{"formula": "Ta₄VC₅", "sg": "R3̄m, No. 166", "xc": "PBE", "remark": "doubtful: it includes the strain energy of another functional's geometry", "formation energy [eV/atom]": -0.58}
{"formula": "TiHf₂TaSi₄", "sg": "Pmmm, No. 47", "xc": "RPBE", "density of states within about 0.2 eV of the Fermi level [states/eV per atom]": 0.528}
{"formula": "Ta₂NbSi₆", "sg": "C222, No. 21", "case": "P = 5 GPa", "xc": "WC", "density of states at the Fermi level [states/eV per atom]": 0.345}
{"formula": "Si4CGe3", "sg": "Amm2", "xc": "PBEsol", "volume [Å³/atom]": 18.1}
{"formula": "EuPdCdHg", "sg": "F4̄3m, No. 216", "xc": "MACE-MPA-0 (machine-learned potential)", "bulk modulus [GPa]": 46}
{"formula": "Mo₄Se₃Te₅", "sg": "Pm, No. 6", "case": "biaxially strained by -2% in the (001) plane", "xc": "rev-vdW-DF2", "lattice constant a [Å]": 5.848, "lattice constant b [Å]": 3.378, "lattice constant c [Å]": 13.85, "density [g/cm³]": 7.643, "mean distance to the nearest neighbour [Å]": 2.612, "shortest distance from Mo to its first shell of neighbours [Å]": 2.532}
{"formula": "SnSi₃O₈", "sg": "P2/m, No. 10", "case": "Pm configuration", "xc": "r2SCAN+D3(BJ)", "remark": "doubtful: it includes the strain energy of another functional's geometry", "energy relative to the P2/m order [meV/atom]": 0.011}
{"formula": "Te", "sg": "Pm3̄m, No. 221", "xc": "r2SCAN+rVV10", "volume [Å³/atom]": 32.0, "experiment": "Te (P3121): volume 33.99 Å³/atom (diffraction)"}
{"formula": "TaAs₂", "sg": "P6₂22, No. 180", "xc": "RPBE", "calculated band gap [eV]": 0.00}
{"formula": "La₂Cl₃I₃", "sg": "Amm2, No. 38", "case": "-0.75% uniaxial strain parallel to [100]", "xc": "MACE-MPA-0+D3(BJ) (machine-learned potential)", "energy relative to the unstrained cell [meV/atom]": 0.273, "uniaxial stress, positive in tension [GPa]": -0.376}
{"formula": "PtNi₃Si₄", "sg": "Pmc2₁, No. 26", "case": "-1% uniaxial strain parallel to [100]", "xc": "PBE", "longest distance from Ni to its first shell of neighbours [Å]": 2.813, "mean transverse strain [%]": 0.367}
{"formula": "K₃VO₄", "sg": "I4̄2m, No. 121", "xc": "r2SCAN+SOC", "volume [Å³/atom]": 20.1, "experiment": "volume 17.82 Å³/atom (diffraction)"}